Task: estimate the MACE-MPA-0 (machine-learned potential) result for cubic Laves phase NdPt2.
Answer: heat of formation -1.06 eV/atom
Experimentally, it has a formation enthalpy of -293.8 kJ/mol, or -1.015 eV/atom (powder, direct synthesis calorimetry).

Q: What does GGA-PBEsol give for BaSrRh4Ge2As2 [No. 38]?
A: The V/N is 19.9 Å3/atom.

Q: What does HISS+SOC give for YN2 [No. 15] (remark: doubtful: it relaxed to a cell whose proportions differ from the given one's by over 8%)?
A: The V/N is 12.8 Å3/atom.

Q: What does SevenNet-0+D3(BJ) (machine-learned potential) give for ZnTe [P6422] (-2.4% biaxial strain in the (11-20) plane)?
A: The V/N is 24.8 Å3/atom.
As measured, unstrained ZnTe (F-43m) has a volume of 28.08 Å³/atom (diffraction).

Q: What does r²SCAN give for Rb3NbO4 [I4/mmm]?
A: The lowest optical-branch frequency at the BZ center (negative for an imaginary mode) is -577.6 cm-1.

Q: What does GGA-PBEsol give for TaW2Ti [No. 44] (at the lattice parameters of TaW2Mo) (remark: without LO-TO splitting)?
A: The ω_max(Γ) is 269 cm-1.

Task: estimate the r²SCAN result for MgCd2S2Se [No. 44].
Answer: theoretical energy gap 1.91 eV

Task: estimate the HSE result for Cs2MgCl4 [No. 139].
Answer: heat of formation -2.08 eV/atom

Task: estimate the GGA-PBEsol result for MgCd3O4 [No. 215] (+1.5% [110] uniaxial strain).
Answer: lowest optical-branch frequency at the BZ center (negative for an imaginary mode) 74.85 cm-1

Task: estimate the MS0 result for BaCaHf2O6 [No. 44].
Answer: heat of formation -3.56 eV/atom

Task: estimate the HSE result for AgFe2IO6 [No. 146].
Answer: V/N 12.5 Å3/atom

Task: estimate the r²SCAN result for Cu3PSe4 [P-43m] (-1% biaxial strain in the (001) plane).
Answer: volumetric mass density 5.481 g cm⁻³, mean nearest-neighbour (NN) spacing 2.342 angstrom, min. Cu–1NN distance 2.376 angstrom, first-shell Cu bond distance (max.) 2.383 angstrom and ε⊥ (normal to the (001) plane) 1.294 %

Q: What does GGA-PBEsol give for Nb2Ru2CN [No. 44]?
A: The V/N is 12.3 Å3/atom.

Q: What does PET-OMat-S (machine-learned potential) give for Ag2Cu3Zn [No. 123]?
A: The lowest optical-branch frequency at the BZ center (negative for an imaginary mode) is 77.13 cm-1.

Task: estimate the HSE result for pentalithium gallate [No. 10].
Answer: volumetric mass density 3.434 g cm⁻³, mean nearest-neighbour (NN) spacing 1.883 angstrom, a 5.023 angstrom, length of lattice vector b 3.106 angstrom, lattice constant c 5.225 angstrom and β (conventional cell) 92.60 °

Task: estimate the GGA-PBEsol result for CrFe4 [I4/mmm].
Answer: V/N 10.9 Å3/atom

Task: estimate the r²SCAN result for SiGe3O8 [P-4] (+1.2% biaxial strain in the (001) plane) (remark: without LO-TO splitting).
Answer: ω_max(Γ) 1045 cm-1

Q: What does r²SCAN give for Ga4AsBi3 [No. 160]?
A: The V/N is 29.7 Å3/atom.

Task: estimate the GGA-PBEsol result for Be3ZnSe4 [P-43m].
Answer: V/N 18.3 Å3/atom

Q: What does TM give for Sr2ZnTe2F2 [No. 115] (ε_biax = +2.4% in the (100) plane)?
A: The V/N is 24.3 Å3/atom.

Q: What does GGA-PBEsol give for PtPdCu6 [P4/mmm]?
A: The theoretical energy gap is 0.00 eV.

Q: What does GGA-PBEsol give for 2H-SiGe?
A: The max. Γ phonon freq. (computed cell) is 404.1 cm-1.

Task: estimate the r²SCAN result for MgSiPSb [I212121].
Answer: V/N 25.1 Å3/atom

Task: estimate the LDA result for MoPt2-type VNi2 (+3% [001] uniaxial strain).
Answer: V/N 10.8 Å3/atom
Measurements on unstrained VNi2 (Immm) find a volume of 11.57 Å³/atom (diffraction).